HSEsol run on TiPd₄ (space group I4/m) finished: density of states N(E) averaged over approximately EF ± 0.2 eV = 0.731 states/eV per atom
DFT-LDA run on wurtzite-derived Zn₂PN₃, -2% uniaxial strain parallel to [100] finished: energy relative to the unstrained structure = 3.684 meV/atom, uniaxial normal stress (compression negative) = -5.858 GPa
HSE06 hybrid DFT run on NbAl (space group Cmmm) finished: calculated band-gap energy = 0.00 eV
DFT-LDA run on Be₃ZnSe₄ (space group P4̄3m), pressurized to 7.5 GPa finished: calculated direct band gap = 2.583 eV
r2SCAN meta-GGA run on Nb₈Ni₃Ru (space group C2/m) finished: mean nearest-neighbour (NN) distance of ruthenium for a coordination number of 8 = 2.698 Å, mean nearest-neighbour (NN) distance of nickel for a coordination number of 8 = 2.703 Å
DFT (PBEsol) run on Cs2RbKH4 (space group Cmmm) finished: mean clamped-ion dielectric constant = 3.112, isotropically averaged refractive index n(λ → ∞) = 1.764
HSE06 hybrid DFT run on MoN (space group P63/mmc), +1.2% biaxial strain in the (11-20) plane finished: volume = 9.9 Å3/atom [observed: unstrained MoN (P63mc): volume = 10.01 Å³/atom (diffraction)]
r2SCAN+SOC run on Ti₃Mo₃Sb₂ (space group R32) finished: formation energy per atom = -0.36 eV per atom
optB88-vdW run on HfZr₂Rh₆Ga₃ (space group Immm) finished: calculated band-gap energy = 0.00 eV
DFT (PBEsol) run on Al4NPAs2 (space group I-4) finished: electron effective mass m* = 0.21 m_e
r2SCAN+SOC run on Li2HgSnTeSe3 (space group Cm) finished: calculated band-gap energy = 0.91 eV
rev-vdW-DF2 run on CdZn₇S₅Se₃ (space group P3m1) finished: calculated direct band gap = 1.194 eV